Relaxed structures from a DFT study of Au on Mg's site in MgF2 (P42/mnm)

They can include metastable forms and reference structures, such as a clean host or a free molecule. Learned potentials proposed many of the starting structures, and made any amorphous part.

A periodic cell (AuF52Mg25, charge +1, net moment 2 μB), relaxed in HSE06 with forces of up to 0.39 eV/Å left:
78
Lattice="9.2388 0 -3.0447 0 4.6194 -9.1341 4.6194 9.2388 0" pbc="T T T"
F 10.169 8.31 -10.653
F 10.139 12.934 -10.65
F 8.308 5.545 -10.552
Mg 6.869 6.979 -10.644
F 8.347 10.105 -10.641
Mg 11.485 11.494 -10.609
Au 0.004 4.617 -9.122
Mg 4.624 4.627 -9.134
F 6.012 6.031 -9.136
F 10.641 6.018 -9.147
F 1.47 6.072 -9.138
F 7.836 7.823 -9.136
F 3.235 7.854 -9.138
Mg 9.255 9.19 -9.12
Mg 4.617 9.269 -9.142
F 10.623 10.615 -9.101
F 6.004 10.691 -9.138
F 7.81 12.48 -9.14
F 12.447 12.463 -9.144
Mg 9.238 4.617 -9.019
F 12.957 10.172 -7.652
F 5.518 3.71 -7.615
F 3.709 5.539 -7.618
F 8.314 5.523 -7.57
Mg 6.921 6.935 -7.603
Mg 2.378 6.981 -7.572
F 10.156 8.308 -7.597
F 5.535 8.35 -7.637
F 8.346 10.116 -7.619
F 3.701 10.162 -7.621
Mg 6.996 11.503 -7.608
Mg 11.537 11.555 -7.605
F 0.932 3.689 -7.507
F 3.228 3.218 -6.096
F 7.823 3.214 -6.077
Mg 4.616 4.633 -6.096
Mg 9.223 4.601 -6.057
F 6.016 6.025 -6.091
F 10.625 5.994 -6.115
F 7.847 7.832 -6.088
F 3.238 7.863 -6.063
Mg 9.246 9.225 -6.082
Mg 4.639 9.256 -6.122
F 6.04 10.643 -6.101
F 10.635 10.639 -6.082
F 12.931 10.168 -4.672
Mg 2.326 2.303 -4.574
Mg 6.866 2.355 -4.571
F 5.517 3.741 -4.56
F 10.161 3.695 -4.558
F 3.707 5.55 -4.581
Mg 2.312 6.929 -4.567
Mg 6.942 6.922 -4.576
Mg 11.484 6.876 -4.606
F 5.549 8.334 -4.609
F 10.155 8.319 -4.56
F 8.344 10.147 -4.563
F 0.906 3.686 -4.527
F 8.329 5.507 -4.541
Mg 4.625 9.24 -3.161
F 3.24 3.243 -3.078
Mg 4.607 4.668 -3.058
F 1.416 1.394 -3.034
F 6.054 1.378 -3.039
F 7.859 3.166 -3.04
Mg 9.245 4.588 -3.036
F 6.027 6.035 -3.042
F 10.627 6.003 -3.039
F 3.222 7.84 -3.03
F 7.851 7.827 -3.042
F 12.393 7.785 -3.04
Mg 9.239 9.231 -3.044
Mg 2.379 2.365 -1.57
F 5.555 8.313 -1.626
F 3.724 0.924 -1.529
F 5.516 3.752 -1.538
F 3.694 5.547 -1.525
Mg 6.994 6.878 -1.534

A periodic cell (AuF52Mg25, net moment 1 μB), relaxed in HSE06 with forces of up to 0.12 eV/Å left:
78
Lattice="9.2388 0 -3.0447 0 4.6194 -9.1341 4.6194 9.2388 0" pbc="T T T"
F 10.164 8.322 -10.652
Mg 6.905 6.952 -10.65
F 8.34 10.125 -10.647
Mg 11.514 11.513 -10.619
F 10.143 12.94 -10.647
F 8.301 5.565 -10.468
Mg 4.614 4.633 -9.135
F 5.993 6.048 -9.129
F 10.651 6.044 -9.125
F 1.493 6.092 -9.137
F 3.244 7.863 -9.138
F 7.824 7.853 -9.131
Mg 9.249 9.208 -9.127
Mg 4.633 9.266 -9.143
F 10.621 10.622 -9.121
F 6.014 10.682 -9.134
F 7.817 12.481 -9.133
F 12.431 12.465 -9.129
Mg 9.26 4.603 -9.034
F 12.955 10.173 -7.693
F 5.519 3.727 -7.637
F 3.712 5.537 -7.601
F 8.34 5.55 -7.576
Mg 6.932 6.933 -7.61
Mg 2.361 6.966 -7.579
F 5.536 8.338 -7.635
F 10.157 8.324 -7.601
F 8.334 10.116 -7.632
F 3.716 10.158 -7.619
Mg 6.985 11.518 -7.58
Mg 11.536 11.558 -7.611
F 1.033 3.595 -7.25
F 3.318 3.164 -6.054
F 7.768 3.306 -6.12
Mg 4.637 4.62 -6.093
Mg 9.224 4.616 -6.061
F 6.027 6.024 -6.092
F 10.633 6.004 -6.102
F 7.846 7.839 -6.088
F 3.24 7.859 -6.077
Mg 4.649 9.247 -6.119
Mg 9.237 9.244 -6.087
F 6.106 10.556 -6.06
F 10.555 10.699 -6.126
F 12.838 10.266 -4.93
Mg 2.337 2.305 -4.569
Mg 6.888 2.345 -4.6
F 10.157 3.705 -4.561
F 3.716 5.539 -4.579
Mg 2.317 6.931 -4.567
Mg 6.942 6.93 -4.57
Mg 11.513 6.898 -4.601
F 5.533 8.313 -4.604
F 10.161 8.327 -4.579
F 0.919 3.69 -4.487
F 5.54 3.747 -4.548
F 8.338 5.526 -4.545
F 8.354 10.137 -4.543
F 1.442 1.399 -3.051
F 3.252 3.241 -3.059
Mg 4.625 4.655 -3.053
F 3.222 7.819 -3.055
F 7.881 7.816 -3.051
Mg 4.613 9.26 -3.146
F 6.056 1.383 -3.046
F 7.86 3.181 -3.047
Mg 9.24 4.598 -3.037
F 6.05 6.01 -3.049
F 10.63 6.001 -3.042
F 12.381 7.772 -3.043
Mg 9.26 9.23 -3.045
F 5.573 8.298 -1.712
Mg 2.36 2.351 -1.562
F 3.73 0.923 -1.533
F 5.534 3.738 -1.533
F 3.709 5.541 -1.528
Mg 6.968 6.912 -1.53
Au 4.624 9.239 -0.004

A periodic cell (AuF52Mg25, charge -1), relaxed in HSE06:
78
Lattice="9.2388 0 -3.0447 0 4.6194 -9.1341 4.6194 9.2388 0" pbc="T T T"
Mg 6.878 6.958 -10.628
F 10.147 8.316 -10.633
F 8.344 10.117 -10.646
Mg 11.506 11.511 -10.623
F 10.133 12.943 -10.622
F 8.172 5.656 -10.236
Mg 4.586 4.643 -9.131
Mg 9.235 4.618 -9.066
F 10.658 6.047 -9.11
F 5.894 6.105 -9.091
F 1.583 6.154 -9.141
F 3.269 7.902 -9.137
F 7.758 7.933 -9.096
Mg 9.234 9.211 -9.122
Mg 4.637 9.285 -9.137
F 10.617 10.613 -9.115
F 6.032 10.665 -9.139
F 12.429 12.436 -9.11
F 7.835 12.462 -9.136
F 12.955 10.157 -7.684
F 5.52 3.729 -7.644
F 3.705 5.525 -7.574
Mg 6.921 6.931 -7.613
Mg 2.352 6.962 -7.589
F 5.527 8.348 -7.616
F 10.142 8.323 -7.598
F 8.335 10.134 -7.624
F 3.714 10.155 -7.604
Mg 6.971 11.53 -7.591
Mg 11.54 11.546 -7.603
F 8.335 5.559 -7.545
F 1.05 3.585 -7.205
F 7.747 3.318 -6.119
Mg 4.641 4.608 -6.092
Mg 9.222 4.609 -6.068
F 6.026 6.015 -6.089
F 10.636 5.996 -6.099
F 7.839 7.841 -6.089
F 3.229 7.859 -6.079
Mg 4.642 9.247 -6.11
Mg 9.222 9.249 -6.087
F 6.113 10.543 -6.06
F 10.526 10.712 -6.13
F 3.332 3.149 -6.049
F 12.809 10.278 -4.993
Mg 2.325 2.309 -4.575
Mg 6.89 2.33 -4.589
F 5.527 3.724 -4.553
F 10.148 3.699 -4.573
F 3.721 5.535 -4.58
F 8.337 5.508 -4.56
Mg 2.312 6.929 -4.567
Mg 6.945 6.924 -4.566
Mg 11.513 6.894 -4.589
F 5.532 8.298 -4.632
F 10.159 8.332 -4.604
F 0.91 3.697 -4.495
F 8.345 10.128 -4.535
F 1.437 1.418 -3.068
F 3.246 3.244 -3.063
Mg 4.627 4.648 -3.056
F 6.101 5.929 -3.082
F 3.208 7.808 -3.068
F 7.965 7.755 -3.086
Mg 4.634 9.234 -3.112
Au 9.221 0.021 -3.045
F 6.032 1.393 -3.043
F 7.832 3.19 -3.039
Mg 9.227 4.571 -3.04
F 10.595 5.954 -3.041
F 12.285 7.699 -3.037
Mg 9.277 9.213 -3.047
F 5.685 8.205 -1.922
F 3.734 0.915 -1.558
Mg 2.359 2.344 -1.555
F 5.518 3.741 -1.535
F 3.715 5.539 -1.544
Mg 6.982 6.902 -1.549

A periodic cell (AuF52Mg25, charge -2, net moment 1 μB), relaxed in HSE06 with forces of up to 0.12 eV/Å left:
78
Lattice="9.2388 0 -3.0447 0 4.6194 -9.1341 4.6194 9.2388 0" pbc="T T T"
F 8.335 10.128 -10.661
Mg 11.546 11.608 -10.659
Mg 6.827 6.925 -10.635
F 10.158 8.317 -10.627
F 10.097 12.961 -10.59
F 7.949 5.466 -10.219
Mg 9.221 4.569 -9.146
Mg 4.402 4.755 -9.13
F 2.481 5.574 -9.146
F 10.62 6.013 -9.103
F 5.801 6.155 -9.068
F 3.152 7.934 -9.126
F 7.775 7.876 -9.118
Mg 9.224 9.227 -9.142
Mg 4.588 9.267 -9.11
F 6.028 10.601 -9.138
F 10.616 10.625 -9.145
F 7.888 12.363 -9.122
F 12.472 12.369 -9.073
F 5.517 3.752 -7.667
F 8.338 5.534 -7.565
Mg 2.333 6.855 -7.612
Mg 6.896 6.894 -7.612
F 5.506 8.336 -7.585
F 10.138 8.326 -7.611
F 8.284 10.107 -7.635
F 12.931 10.124 -7.642
F 3.702 10.163 -7.593
Mg 6.909 11.541 -7.609
Mg 11.51 11.537 -7.615
F 0.976 3.623 -7.397
F 3.878 5.657 -7.323
F 10.454 10.764 -6.158
F 3.287 3.157 -6.069
F 7.783 3.274 -6.101
Mg 9.251 4.613 -6.086
F 10.651 6.006 -6.08
F 7.83 7.832 -6.104
F 3.173 7.867 -6.077
Mg 4.595 9.24 -6.084
Mg 9.206 9.251 -6.119
F 6.057 10.572 -6.062
Mg 4.697 4.554 -6.047
F 6.112 5.96 -6.03
F 12.599 10.066 -5.02
F 10.151 8.31 -4.662
Mg 2.321 2.294 -4.571
Mg 6.911 2.315 -4.592
F 10.165 3.694 -4.588
F 3.721 5.5 -4.559
F 8.371 5.525 -4.565
Mg 2.305 6.898 -4.578
Mg 6.964 6.923 -4.55
Mg 11.594 6.96 -4.551
F 5.536 8.293 -4.61
F 8.334 10.108 -4.572
F 0.91 3.693 -4.539
F 5.508 3.681 -4.517
F 1.408 1.387 -3.079
F 6.079 1.38 -3.1
F 3.186 3.257 -3.063
F 6.069 5.954 -3.067
F 3.253 7.733 -3.109
F 7.931 7.786 -3.069
Mg 9.355 9.174 -3.094
Au 9.34 1.061 -3.042
F 7.689 3.354 -3.028
Mg 4.604 4.632 -3.027
Mg 9.254 4.574 -3.04
F 10.607 5.995 -3.044
F 12.341 7.821 -3.038
Mg 4.633 9.177 -3.043
F 3.922 1.053 -1.801
F 5.62 8.233 -1.741
Mg 2.354 2.238 -1.53
F 5.461 3.713 -1.504
F 3.714 5.538 -1.521
Mg 6.941 6.917 -1.522

A periodic cell (AuF52Mg25, charge -3), relaxed in HSE06 with forces of up to 0.15 eV/Å left:
78
Lattice="9.2388 0 -3.0447 0 4.6194 -9.1341 4.6194 9.2388 0" pbc="T T T"
F 8.347 10.031 -10.753
Mg 6.916 6.913 -10.655
Mg 11.56 11.59 -10.656
F 10.122 12.973 -10.641
F 8.268 5.639 -10.474
F 10.301 8.51 -10.35
Mg 9.202 4.602 -9.224
F 8.184 12.026 -9.157
Mg 4.43 4.644 -9.123
Au 1.508 4.704 -9.102
F 5.951 6.031 -9.114
F 10.647 5.996 -9.087
F 3.261 7.825 -9.133
F 7.766 7.925 -9.101
Mg 4.596 9.238 -9.122
Mg 9.177 9.353 -9.09
F 6.072 10.537 -9.142
F 10.624 10.705 -9.085
F 12.322 12.531 -9.064
Mg 2.203 6.908 -7.653
F 5.478 3.742 -7.585
F 8.319 5.579 -7.647
Mg 6.892 6.92 -7.627
Mg 11.532 6.964 -7.639
F 5.509 8.316 -7.595
F 10.111 8.36 -7.602
F 3.704 10.124 -7.576
F 12.958 10.175 -7.633
Mg 6.918 11.542 -7.625
Mg 11.52 11.581 -7.585
F 3.868 5.703 -7.472
F 8.285 10.104 -7.513
F 5.308 12.425 -7.186
Mg 9.219 4.706 -6.165
F 3.212 3.229 -6.085
F 7.786 3.315 -6.107
Mg 4.623 4.634 -6.063
F 6.088 5.976 -6.056
F 10.605 6.122 -6.138
F 3.236 7.83 -6.064
F 7.836 7.808 -6.077
F 12.356 7.885 -6.14
Mg 4.622 9.22 -6.063
Mg 9.233 9.216 -6.062
F 10.589 10.661 -6.106
F 6.154 10.438 -6.003
F 10.34 3.926 -4.875
F 12.905 10.242 -4.793
Mg 2.291 2.305 -4.575
Mg 6.957 2.3 -4.575
F 5.482 3.648 -4.596
F 0.881 3.713 -4.574
F 8.392 5.517 -4.569
Mg 11.577 6.932 -4.554
F 5.509 8.251 -4.587
F 10.127 8.304 -4.57
F 8.365 10.146 -4.551
F 3.724 5.539 -4.528
Mg 6.961 6.888 -4.537
F 1.418 1.364 -3.085
F 6.049 1.389 -3.081
F 10.093 2.545 -3.072
F 3.241 3.189 -3.09
F 7.699 3.303 -3.06
Mg 9.387 4.396 -3.059
F 6.145 5.801 -3.126
F 7.887 7.814 -3.053
Mg 4.632 4.565 -3.044
F 10.644 5.936 -3.037
F 12.36 7.76 -3.047
Mg 4.609 9.2 -2.993
Mg 9.289 9.236 -3.043
F 5.424 7.856 -1.947
F 3.849 1.047 -1.639
F 3.714 5.495 -1.555
Mg 2.22 2.288 -1.492
F 5.494 3.676 -1.502
Mg 6.976 6.837 -1.545

A periodic cell (AuF52Mg25, charge +2, net moment 1 μB), relaxed in DD-RSH-CAM with forces of up to 0.76 eV/Å left:
78
Lattice="9.2388 0 -3.0447 0 4.6194 -9.1341 4.6194 9.2388 0" pbc="T T T"
F 8.4 5.463 -10.721
Mg 6.813 7.045 -10.66
F 10.192 8.294 -10.665
F 10.159 12.944 -10.661
F 8.401 10.077 -10.641
Mg 11.47 11.477 -10.561
F 6.046 6.032 -9.171
F 10.646 6.015 -9.16
F 7.849 7.785 -9.17
F 12.45 12.474 -9.155
Mg 4.639 4.63 -9.14
F 1.341 5.949 -9.139
F 3.183 7.807 -9.146
Mg 9.277 9.158 -9.113
Mg 4.596 9.274 -9.142
F 10.628 10.615 -9.081
F 6.024 10.691 -9.147
F 7.822 12.458 -9.15
Mg 9.285 4.578 -8.978
F 5.516 8.349 -7.657
F 12.958 10.193 -7.679
F 5.518 3.732 -7.621
F 3.704 5.539 -7.636
F 8.335 5.504 -7.587
Mg 6.932 6.929 -7.608
F 10.163 8.301 -7.591
F 8.364 10.083 -7.626
F 3.704 10.173 -7.631
Mg 7.036 11.473 -7.611
Mg 11.526 11.57 -7.592
F 0.94 3.688 -7.519
Mg 2.413 6.995 -7.535
F 3.232 3.211 -6.108
F 7.815 3.215 -6.068
Mg 4.618 4.645 -6.102
F 6.026 6.04 -6.093
F 10.63 5.994 -6.128
F 7.847 7.822 -6.087
F 3.243 7.869 -6.052
Mg 9.255 9.219 -6.078
Mg 4.657 9.263 -6.133
F 6.059 10.648 -6.113
F 10.642 10.653 -6.072
Mg 9.216 4.6 -6.047
F 12.933 10.175 -4.661
Mg 2.347 2.293 -4.588
Mg 6.837 2.391 -4.569
F 5.509 3.78 -4.554
F 3.71 5.562 -4.589
Mg 2.317 6.932 -4.568
Mg 6.941 6.934 -4.572
Mg 11.46 6.868 -4.644
F 5.537 8.359 -4.593
F 8.355 10.131 -4.559
F 0.915 3.671 -4.501
F 10.169 3.691 -4.549
F 8.358 5.515 -4.522
F 10.17 8.325 -4.543
Mg 4.589 9.286 -3.202
F 3.245 3.248 -3.098
Mg 4.596 4.705 -3.066
F 1.423 1.389 -3.026
F 6.052 1.404 -3.031
F 7.849 3.172 -3.033
Mg 9.277 4.588 -3.038
F 6.024 6.078 -3.01
F 10.691 6.056 -3.034
F 3.226 7.848 -3.02
F 7.828 7.83 -3.009
F 12.533 7.917 -3.04
Mg 9.233 9.233 -3.039
Mg 2.403 2.385 -1.618
F 3.714 0.92 -1.519
F 5.472 3.786 -1.539
F 3.681 5.569 -1.514
Mg 7.06 6.818 -1.52
F 5.469 8.395 -1.461
Au 0.018 0.009 -0.004

A periodic cell (AuF52Mg25, charge +1, net moment 2 μB), relaxed in DD-RSH-CAM:
78
Lattice="9.2388 0 -3.0447 0 4.6194 -9.1341 4.6194 9.2388 0" pbc="T T T"
F 10.163 8.317 -10.653
F 10.136 12.942 -10.65
F 8.321 5.534 -10.574
Mg 6.869 6.982 -10.644
F 8.355 10.104 -10.643
Mg 11.49 11.497 -10.613
Au 0.003 4.619 -9.132
Mg 4.624 4.628 -9.134
F 6.019 6.038 -9.138
F 10.648 6.023 -9.145
F 1.46 6.066 -9.138
F 3.226 7.847 -9.139
F 7.829 7.822 -9.137
Mg 9.255 9.194 -9.121
Mg 4.615 9.266 -9.141
F 10.632 10.624 -9.106
F 6.018 10.686 -9.138
F 7.811 12.465 -9.139
F 12.443 12.456 -9.14
Mg 9.238 4.617 -9.024
F 5.514 3.718 -7.616
F 3.714 5.535 -7.618
F 8.325 5.518 -7.575
Mg 6.922 6.935 -7.603
Mg 2.373 6.978 -7.577
F 10.151 8.315 -7.6
F 5.525 8.354 -7.634
F 8.354 10.112 -7.616
F 3.707 10.155 -7.62
F 12.961 10.16 -7.647
Mg 6.998 11.498 -7.607
Mg 11.536 11.554 -7.603
F 0.921 3.7 -7.528
F 3.222 3.211 -6.098
F 7.818 3.21 -6.077
Mg 4.616 4.634 -6.097
Mg 9.225 4.603 -6.058
F 6.023 6.031 -6.091
F 10.633 6.005 -6.108
F 7.84 7.826 -6.087
F 3.229 7.852 -6.07
Mg 9.248 9.223 -6.081
Mg 4.637 9.254 -6.12
F 6.045 10.647 -6.101
F 10.641 10.646 -6.08
Mg 2.327 2.304 -4.575
Mg 6.866 2.358 -4.572
F 5.51 3.744 -4.562
F 10.156 3.702 -4.558
F 3.712 5.542 -4.578
Mg 2.312 6.929 -4.567
Mg 6.941 6.923 -4.575
Mg 11.489 6.879 -4.602
F 5.538 8.34 -4.603
F 10.15 8.322 -4.56
F 8.349 10.139 -4.562
F 12.943 10.156 -4.649
F 0.902 3.697 -4.531
F 8.338 5.503 -4.544
Mg 4.624 9.241 -3.155
F 3.231 3.233 -3.072
Mg 4.608 4.663 -3.058
F 1.42 1.402 -3.038
F 6.052 1.392 -3.039
F 7.845 3.172 -3.04
Mg 9.248 4.592 -3.037
F 6.034 6.036 -3.042
F 10.637 6.01 -3.039
F 3.215 7.834 -3.033
F 7.844 7.819 -3.041
F 12.403 7.791 -3.04
Mg 9.239 9.229 -3.044
Mg 2.374 2.361 -1.566
F 5.541 8.324 -1.604
F 3.726 0.916 -1.528
F 5.508 3.754 -1.535
F 3.7 5.541 -1.526
Mg 6.993 6.876 -1.534

A periodic cell (AuF52Mg25, net moment 1 μB), relaxed in DD-RSH-CAM with forces of up to 0.12 eV/Å left:
78
Lattice="9.2388 0 -3.0447 0 4.6194 -9.1341 4.6194 9.2388 0" pbc="T T T"
F 10.155 8.33 -10.651
Mg 6.911 6.947 -10.647
F 8.34 10.123 -10.649
Mg 11.513 11.511 -10.625
F 10.136 12.946 -10.65
F 8.316 5.55 -10.481
Mg 4.617 4.633 -9.134
F 6.006 6.049 -9.128
F 1.497 6.1 -9.135
F 10.661 6.05 -9.123
F 7.822 7.844 -9.129
F 3.243 7.861 -9.137
Mg 9.244 9.214 -9.127
Mg 4.636 9.264 -9.142
F 10.625 10.63 -9.128
F 6.021 10.687 -9.133
F 7.81 12.474 -9.132
F 12.425 12.454 -9.131
Mg 9.263 4.6 -9.032
F 12.959 10.163 -7.693
F 5.511 3.732 -7.634
F 3.721 5.535 -7.603
F 8.346 5.54 -7.578
Mg 6.934 6.932 -7.609
Mg 2.361 6.969 -7.582
F 5.533 8.346 -7.632
F 10.149 8.33 -7.605
F 8.339 10.116 -7.627
F 3.722 10.15 -7.62
Mg 6.983 11.519 -7.57
Mg 11.535 11.558 -7.617
F 1.031 3.598 -7.248
F 7.769 3.293 -6.125
Mg 4.634 4.621 -6.091
Mg 9.225 4.616 -6.062
F 6.034 6.029 -6.093
F 10.638 6.011 -6.099
F 7.84 7.834 -6.087
F 3.235 7.852 -6.081
Mg 4.649 9.248 -6.118
Mg 9.239 9.242 -6.088
F 6.104 10.569 -6.055
F 10.566 10.699 -6.131
F 3.306 3.165 -6.049
F 12.841 10.263 -4.932
Mg 2.338 2.305 -4.563
Mg 6.891 2.343 -4.609
F 5.535 3.747 -4.553
F 10.151 3.713 -4.56
F 3.724 5.533 -4.575
Mg 2.317 6.931 -4.567
Mg 6.94 6.931 -4.571
Mg 11.513 6.896 -4.597
F 5.527 8.324 -4.602
F 10.153 8.329 -4.577
F 0.915 3.7 -4.487
F 8.34 5.517 -4.548
F 8.362 10.131 -4.546
F 3.248 3.234 -3.053
Mg 4.63 4.65 -3.053
F 6.052 6.019 -3.051
F 3.212 7.812 -3.057
F 7.868 7.814 -3.052
Mg 4.611 9.263 -3.148
F 1.449 1.409 -3.048
F 6.063 1.39 -3.047
F 7.852 3.176 -3.048
Mg 9.237 4.6 -3.038
F 10.63 6.003 -3.043
F 12.377 7.764 -3.044
Mg 9.257 9.23 -3.046
F 5.557 8.313 -1.699
Mg 2.361 2.353 -1.555
F 3.737 0.917 -1.53
F 5.533 3.741 -1.531
F 3.718 5.533 -1.529
Mg 6.962 6.916 -1.534
Au 4.624 9.238 -0.004

A periodic cell (AuF52Mg25, charge -1), relaxed in DD-RSH-CAM:
78
Lattice="9.2388 0 -3.0447 0 4.6194 -9.1341 4.6194 9.2388 0" pbc="T T T"
Mg 6.888 6.947 -10.621
F 10.137 8.332 -10.627
F 8.329 10.111 -10.649
Mg 11.488 11.493 -10.63
F 10.112 12.938 -10.626
F 8.193 5.647 -10.253
Mg 4.593 4.643 -9.13
Mg 9.234 4.618 -9.058
F 5.927 6.092 -9.087
F 10.673 6.056 -9.108
F 1.633 6.21 -9.136
F 3.295 7.922 -9.134
F 7.767 7.908 -9.089
Mg 9.22 9.218 -9.122
Mg 4.648 9.293 -9.136
F 10.609 10.616 -9.118
F 6.035 10.679 -9.136
F 12.412 12.425 -9.117
F 7.822 12.467 -9.133
F 12.96 10.149 -7.684
F 5.505 3.729 -7.635
F 3.727 5.532 -7.576
Mg 6.921 6.932 -7.606
Mg 2.367 6.983 -7.586
F 10.13 8.331 -7.605
F 5.535 8.364 -7.612
F 3.72 10.145 -7.6
F 8.333 10.134 -7.615
Mg 6.965 11.54 -7.58
Mg 11.535 11.545 -7.616
F 8.332 5.544 -7.545
F 1.036 3.596 -7.214
F 7.754 3.287 -6.128
Mg 4.636 4.612 -6.09
Mg 9.216 4.604 -6.069
F 6.031 6.021 -6.088
F 10.629 5.999 -6.104
F 7.834 7.836 -6.089
F 3.234 7.857 -6.074
Mg 9.226 9.246 -6.088
Mg 4.648 9.252 -6.108
F 6.107 10.572 -6.051
F 10.552 10.698 -6.137
F 3.31 3.161 -6.042
F 12.823 10.264 -4.974
Mg 2.329 2.312 -4.562
Mg 6.896 2.32 -4.6
F 5.529 3.723 -4.562
F 10.143 3.711 -4.578
F 3.732 5.527 -4.574
F 8.328 5.493 -4.565
Mg 2.312 6.928 -4.567
Mg 6.943 6.924 -4.572
Mg 11.498 6.872 -4.592
F 5.533 8.314 -4.632
F 10.138 8.324 -4.602
F 0.904 3.706 -4.495
F 8.358 10.129 -4.543
F 1.453 1.43 -3.061
F 3.254 3.242 -3.06
Mg 4.642 4.641 -3.057
F 6.094 5.952 -3.087
F 3.191 7.8 -3.07
F 7.934 7.767 -3.091
Mg 4.632 9.236 -3.12
Au 9.228 0.014 -3.045
F 6.044 1.389 -3.046
F 7.829 3.176 -3.042
Mg 9.216 4.564 -3.041
F 10.569 5.935 -3.044
F 12.236 7.642 -3.043
Mg 9.271 9.214 -3.049
F 5.666 8.213 -1.915
F 3.754 0.919 -1.553
F 3.726 5.524 -1.551
Mg 6.972 6.913 -1.555
Mg 2.377 2.363 -1.548
F 5.533 3.747 -1.531

A periodic cell (AuF52Mg25, charge -2, net moment 1 μB), relaxed in DD-RSH-CAM:
78
Lattice="9.2388 0 -3.0447 0 4.6194 -9.1341 4.6194 9.2388 0" pbc="T T T"
F 8.332 10.115 -10.653
Mg 6.822 6.924 -10.624
F 10.14 8.315 -10.628
Mg 11.511 11.579 -10.648
F 10.077 12.954 -10.605
F 7.973 5.524 -10.15
Mg 9.212 4.576 -9.11
Mg 4.39 4.77 -9.128
F 2.559 5.69 -9.146
F 10.647 6.024 -9.095
F 5.798 6.155 -9.063
F 7.748 7.887 -9.102
F 3.165 7.985 -9.126
Mg 9.216 9.215 -9.14
Mg 4.599 9.292 -9.113
F 6.029 10.627 -9.137
F 10.604 10.619 -9.138
F 7.838 12.404 -9.127
F 12.428 12.383 -9.082
F 5.484 3.744 -7.653
F 12.944 10.132 -7.67
Mg 2.374 6.882 -7.595
Mg 6.892 6.898 -7.609
F 10.12 8.323 -7.615
F 5.498 8.351 -7.591
F 8.298 10.113 -7.637
F 3.71 10.163 -7.589
Mg 6.919 11.542 -7.596
Mg 11.499 11.542 -7.621
F 8.335 5.528 -7.54
F 0.985 3.593 -7.302
F 3.871 5.636 -7.3
F 10.474 10.742 -6.167
F 3.289 3.15 -6.051
F 7.755 3.277 -6.112
Mg 9.237 4.601 -6.076
F 10.645 5.997 -6.087
F 7.822 7.83 -6.105
F 3.183 7.865 -6.069
Mg 4.608 9.246 -6.091
Mg 9.206 9.246 -6.125
F 6.08 10.566 -6.055
Mg 4.696 4.556 -6.036
F 6.105 5.978 -6.033
F 12.644 10.129 -5.07
F 10.143 8.311 -4.663
Mg 2.324 2.294 -4.569
Mg 6.901 2.309 -4.604
F 10.151 3.69 -4.583
F 8.362 5.503 -4.565
Mg 2.305 6.899 -4.573
Mg 6.961 6.92 -4.558
Mg 11.562 6.927 -4.569
F 5.529 8.3 -4.624
F 8.352 10.108 -4.586
F 0.897 3.692 -4.518
F 5.514 3.688 -4.522
F 3.737 5.501 -4.543
F 1.439 1.4 -3.078
F 6.091 1.376 -3.1
F 3.205 3.256 -3.068
F 6.089 5.943 -3.078
F 3.215 7.749 -3.104
F 7.935 7.768 -3.088
Mg 4.628 9.188 -3.076
Mg 9.351 9.173 -3.106
Au 9.363 0.94 -3.031
F 7.713 3.308 -3.03
Mg 4.62 4.634 -3.03
Mg 9.237 4.565 -3.039
F 10.585 5.968 -3.045
F 12.277 7.752 -3.041
F 3.924 1.033 -1.821
F 5.631 8.204 -1.834
Mg 2.399 2.265 -1.545
F 5.467 3.726 -1.506
F 3.726 5.538 -1.535
Mg 6.947 6.915 -1.537

A periodic cell (AuF52Mg25, charge -3), relaxed in DD-RSH-CAM:
78
Lattice="9.2388 0 -3.0447 0 4.6194 -9.1341 4.6194 9.2388 0" pbc="T T T"
F 8.338 10.014 -10.726
Mg 6.904 6.915 -10.649
Mg 11.527 11.553 -10.645
F 10.105 12.962 -10.639
F 8.229 5.643 -10.393
F 10.284 8.507 -10.311
Mg 9.202 4.601 -9.198
F 8.127 12.049 -9.152
Mg 4.435 4.655 -9.125
Au 1.502 4.777 -9.105
F 10.648 6.027 -9.075
F 5.937 6.06 -9.106
F 3.299 7.829 -9.132
F 7.75 7.918 -9.085
Mg 4.612 9.241 -9.125
Mg 9.174 9.33 -9.071
F 6.058 10.561 -9.14
F 10.598 10.707 -9.075
F 12.339 12.482 -9.08
F 5.473 3.743 -7.596
F 8.306 5.563 -7.633
Mg 2.22 6.943 -7.636
Mg 6.889 6.918 -7.624
Mg 11.537 6.963 -7.632
F 5.518 8.332 -7.592
F 10.113 8.368 -7.576
F 3.713 10.115 -7.58
F 12.954 10.148 -7.648
Mg 6.923 11.516 -7.604
Mg 11.517 11.573 -7.594
F 3.87 5.676 -7.457
F 8.289 10.093 -7.517
F 5.392 12.495 -7.162
Mg 9.204 4.7 -6.168
F 3.236 3.195 -6.077
F 7.764 3.303 -6.125
Mg 4.634 4.625 -6.065
F 6.085 5.991 -6.057
F 10.603 6.116 -6.147
F 3.237 7.83 -6.054
F 7.833 7.803 -6.078
Mg 4.624 9.221 -6.069
Mg 9.229 9.219 -6.056
F 10.57 10.679 -6.118
F 6.143 10.46 -6
F 10.31 3.921 -4.902
F 12.871 10.245 -4.873
Mg 2.292 2.312 -4.572
Mg 6.947 2.298 -4.585
F 0.877 3.731 -4.567
F 5.493 3.668 -4.59
F 8.37 5.499 -4.585
Mg 11.55 6.898 -4.565
F 5.517 8.27 -4.607
F 10.127 8.309 -4.578
F 8.364 10.128 -4.55
F 3.732 5.521 -4.538
Mg 6.958 6.886 -4.543
F 1.424 1.395 -3.094
F 6.055 1.387 -3.085
F 10.173 2.648 -3.059
F 3.244 3.195 -3.095
F 7.724 3.254 -3.061
Mg 9.371 4.397 -3.053
Mg 4.634 4.572 -3.051
F 6.14 5.815 -3.129
F 3.143 7.837 -3.084
F 7.911 7.774 -3.068
F 10.62 5.903 -3.038
F 12.303 7.688 -3.044
Mg 4.617 9.197 -3.016
Mg 9.294 9.229 -3.047
F 5.503 7.909 -1.986
F 3.866 1.029 -1.654
F 3.72 5.484 -1.556
Mg 6.983 6.821 -1.558
Mg 2.233 2.324 -1.501
F 5.507 3.699 -1.515
